According to SevenNet-l3i5 (machine-learned potential), TaSiC2 in P3m1, trigonal has an average volume per atom of 12.3 Å3/atom.
According to DFT-PBEsol, ZnAg2C4N4S4 in C2/c, monoclinic (+0.75% uniaxial strain along [100]) has a theoretical smallest direct gap of 3.065 eV.
In experiments on Si0.5Ge0.5 (alloy, amorphous), the optical gap is 1.43 eV (film, hydrogenated a-Si,Ge:H, about 50 at.% Ge, magnetron sputtered, Tauc plot). At the HSE06@PBE level, SiGe in C2/m shows a theoretical energy gap of 1.05 eV.
Experiment gives Mo (Im-3m) a volume of 15.57 Å³/atom (diffraction). According to DFT-PBEsol, body-centered cubic molybdenum has an average volume per atom of 15.4 Å3/atom.